First-principles data

[DFT-PBE] wurtzite AlAs (P63mc), (0001) biaxial strain, ε = +2%: lowest optical phonon at the zone centre (negative if imaginary) = 71.34 cm⁻¹
[revPBE] LuYTa2O8 (P2): energy of formation = -3.17 eV per atom
[mBJ] LaAlO3 (R3m): theoretical smallest direct gap = 4.960 eV [expt.: LaAlO3 (R-3c): band gap 5.6 eV (single crystal, optical measurement)]
[PBE+D3] Cd5PbS6 (Cm), at the lattice parameters of Cd5HgS6: mean electron mass = 0.31 electron masses